Computed values

formula	symmetry	lab value	functional	volume [Å³/atom]
K2GdScS4	P2/m	-	r2SCAN	25
KB3Se5	P21212	-	r2SCAN	25
MgCo6Ge6	P-62m	MgCo6Ge6 (P6/mmm): volume 13.27 Å³/atom (diffraction)	r2SCAN	13
Mg3W3Si4O10S6F2	P1	-	r2SCAN+rVV10	14
Ti3Ni20P6	R3m	-	r2SCAN	11
α-germanium monotelluride	-	GeTe (Fm-3m): volume 27.27 Å³/atom (diffraction)	HSE06	28
Ca5AsS4	I4/m	-	r2SCAN+rVV10	24
Sc2RhIr	P4/mmm	-	PBEsol	16